DFT results

Compound & Space group & System & Method & Remark & Result & measured \\
\hline
tantalum molybdenum carbide Ta2Mo4C3 & Cm & - & DFT-PBEsol & - & density of states within about 0.2 eV of the Fermi level 0.420 states/eV per atom; energy relative to the C2/m order with 50% unlike pairs -4.955 meV/atom & - \\
zirconium sulfide ZrS5 & Cmcm & - & r²SCAN+D3(BJ) & - & formation energy -0.9 eV/atom & - \\
SrAg2SiTe3Se & P1 & - & hybrid DFT (HSE06) & - & calculated band gap 0.7 eV & - \\
C8H6Se2 & P21/c & on the lattice of C8H6S2 & HSE06+D3 & - & mean distance to the nearest neighbour 1.213 Å; mean distance from the Se site to its 2 nearest neighbours 1.858 Å & - \\
intermetallic Ru4PtNi & Cm & Cm order with 38% unlike pairs & hybrid DFT (HSE06) & doubtful: it includes the strain energy of another functional's geometry & formation energy 0.2 eV/atom & - \\
intermetallic Hf2MnPt9 & P4/mmm & - & SevenNet-l3i5 (machine-learned potential) & - & bulk modulus 212 GPa & - \\
intermetallic NiCu5 & Cmmm & at 5 GPa & DFT-PBEsol & - & bulk modulus 203 GPa & - \\
carbon ditelluride & Pbcn & +1.6% biaxial strain in the (001) plane, other dimensions held & HSE06+D3 & - & calculated smallest direct gap 1.718 eV; hole mass (harmonic mean over directions) 0.543 m_e; energy relative to the unstrained cell 0.432 meV/atom; mean in-plane stress, positive in tension 0.125 GPa & - \\
Y2SiSe & R-3m & - & DFT-PBEsol & - & formation energy -1.4 eV/atom & - \\
barium tin phosphide BaSn7P10 & P1 & - & DFT (r2SCAN) & - & calculated smallest direct gap 1.292 eV & - \\
intermetallic Au4Pb & I4/m & - & hybrid DFT (HSE06) & doubtful: it relaxed to a cell whose proportions differ from the given one's by over 8% & formation energy 0.0 eV/atom & - \\
MoPt2-type VPt2 & - & - & BEEF-vdW & - & density of states within about 0.2 eV of the Fermi level 0.751 states/eV per atom; mean Fermi velocity 4.314 10⁵ m/s & - \\
Ni5PbGe & P4/mmm & - & DFT (r2SCAN) & - & elastic constant C33 234.5 GPa; elastic constant C44 72.47 GPa; Poisson's ratio (Hill average) 0.332; longitudinal speed of sound in a polycrystal 4.928 km/s; transverse speed of sound in a polycrystal 2.469 km/s; elastic Debye temperature 348.7 K & - \\
Sn2SSe3 & Cm & Cm order with 46% unlike pairs & rVV10 & - & formation energy -0.2 eV/atom & - \\
L21 FeCo2Ga & - & at 3 GPa & DFT-PBEsol & - & lattice constant a 5.635 Å; density 9.037 g/cm³; mean distance to the nearest neighbour 2.440 Å; shortest distance from Fe to its first shell of neighbours 2.440 Å; longest distance from Fe to its first shell of neighbours 2.440 Å; change in volume -1.321 % & FeCo2Ga (Fm-3m) at ambient pressure: a = 5.741 Å (polycrystal, 295 K, powder X-ray diffraction) \\
Sr3MoS6 & P21/c & - & DFT (r2SCAN) & - & formation energy -1.5 eV/atom & - \\